{"compound": "VS2", "space_group": "Pa-3", "system": "on the lattice of MnS2", "measured": "unstrained VS2 (P-3m1): highest zone-centre phonon = 390 cm⁻¹ (powder, 5 K, far-infrared absorption in a CsI pellet)", "method": "MACE-MPA-0 (machine-learned potential)", "remark": "without LO-TO splitting", "top zone-centre optical mode [cm⁻¹]": 420}
{"compound": "AgReO4", "space_group": "I-4", "measured": "AgReO4 (I41/a): formation enthalpy = -736.38 kJ/mol, or -1.272 eV/atom", "method": "r²SCAN", "E_form [eV/atom]": -1.26}